Simulation summary

According to PET-OMAD-S (machine-learned potential), Y3Sc2InAs6 in P3m1 (remark: without LO-TO splitting) has a highest Γ-point phonon frequency of 265 1/cm.
According to PET-OMat-S (machine-learned potential), hexagonal barium zirconium sulfide in P6_3/mmc, #194 (remark: without LO-TO splitting) has a highest Γ-point phonon frequency of 354 1/cm.
According to PBEsol, a sheet of LuYCl6 (remark: without LO-TO splitting) has a highest Γ-point phonon frequency of 293 1/cm.
In the lab, unstrained BaSe (Fm-3m) shows a highest zone-centre phonon of 100 cm⁻¹ (infrared reflection TO mode). According to MACE-MPA-0 (machine-learned potential), rock-salt barium selenide in Fm-3m, #225 (+1.6% biaxial strain parallel to (001)) (remark: without LO-TO splitting) has a highest Γ-point phonon frequency of 111 1/cm.
According to MACE-MPA-0 (machine-learned potential), MgSnZn2O4 in Pm (remark: without LO-TO splitting) has a highest Γ-point phonon frequency of 504 1/cm.
According to MACE-MPA-0 (machine-learned potential), MgZnSSe in P3m1 (remark: without LO-TO splitting) has a highest Γ-point phonon frequency of 328 1/cm.
Experiment gives C (diamond, Fd-3m) a highest zone-centre phonon of 1331 cm⁻¹ (Raman). At the GFN1-xTB (tight binding) level, lonsdaleite (carbon) (remark: without LO-TO splitting) shows a highest Γ-point phonon frequency of 1330 1/cm.
According to PET-OMat-S (machine-learned potential), hexagonal NiRu2Mo in P-6m2, #187 (remark: without LO-TO splitting) has a highest Γ-point phonon frequency of 232 1/cm.
According to PBE+D3, K4HgAs2 in R-3m (remark: without LO-TO splitting) has a highest Γ-point phonon frequency of 221 1/cm.
At the PET-OMat-S (machine-learned potential) level, orthorhombic Al2CoLa in Cmmm, #65 (remark: without LO-TO splitting) shows a highest Γ-point phonon frequency of 352 1/cm.
According to GFN1-xTB (tight binding), WMoS2Se2 in Pm (-4.5% biaxial strain in the (001) plane) (remark: doubtful: it relaxed to a cell whose proportions differ from the given one's by over 8%; without LO-TO splitting) has a highest Γ-point phonon frequency of 417 1/cm.
According to EAM (force field), AgCu2Ti2 in R3m (remark: without LO-TO splitting) has a highest Γ-point phonon frequency of 269 1/cm.